MgNiGa5 (P4/mmm) by DFT-r2SCAN -> enthalpy of formation -0.2 eV atom⁻¹
C$_{2}$H$_{6}$Hg (P2$_{1}$/c) by DFT (LDA) (remark: doubtful: it includes the strain energy of another functional's geometry) -> enthalpy of formation 0.0 eV atom⁻¹
Cu$_{2}$LiSc$_{2}$ (I4/mmm), lattice parameters set to Sc$_{2}$PtCu$_{2}$ values by DFT-PBEsol -> density of states N(E) averaged over approximately E$_{F}$ ± 0.2 eV 0.633 states/eV per atom, arithmetic mean of the Voigt and Reuss shear moduli 34.78 GPa, Young's modulus E in the Hill approximation 91.96 GPa, second-order elastic constant C$_{11}$ 108.6 GPa, second-order elastic constant C$_{12}$ 78.73 GPa, second-order elastic constant C$_{13}$ 66.48 GPa
Al$_{2}$Pt$_{5}$U (I4/mmm) by MACE-MPA-0 (machine-learned potential) -> enthalpy of formation -0.9 eV atom⁻¹
TaHg5 (P4/mmm) by DFT-PBEsol -> density of states N(E) averaged over approximately E$_{F}$ ± 0.2 eV 0.613 states/eV per atom
FeLiNa$_{2}$H$_{6}$ (P$\bar{3}$m1), 120° spiral spin structure by DFT (LDA) -> max. atomic spin moment m$_{s}$ 0.993 μB
AlSeCl (Pmmn), at 1 GPa by rev-vdW-DF2 -> atomic volume 21 Å³ per atom
Ag$_{4}$Mg$_{6}$Ba (P$\bar{6}$m2), +6.75% shear deformation between [11$\bar{2}$0] and [0001] by DFT-PBEsol -> density of states N(E) averaged over approximately E$_{F}$ ± 0.4 eV 0.529 states/eV per atom, E$_{strain}$ 5.050 meV/atom, tangential stress 1.216 GPa
ε-Ag3Sn (Pmmn) by DFT-r2SCAN -> atomic volume 19 Å³ per atom; vs experiment: volume = 18.49 Å³/atom (diffraction)
CaPb$_{2}$B$_{2}$Se$_{6}$ (C2/m) by DFT-HSE06 -> CBM effective mass 0.31 m_e
tantalum disilicide (C2/m), uniaxially strained by -2% along [001] by DFT-r2SCAN -> calculated energy band gap 0.0 eV; vs experiment: unstrained TaSi2 (P6422): band gap = 0 eV (a metal, no gap)
hexagonal NiMg$_{2}$ (P6$_{2}$22) by revTPSS (remark: doubtful: it includes the strain energy of another functional's geometry) -> enthalpy of formation -0.1 eV atom⁻¹; vs experiment: formation enthalpy = -51.9 kJ/mol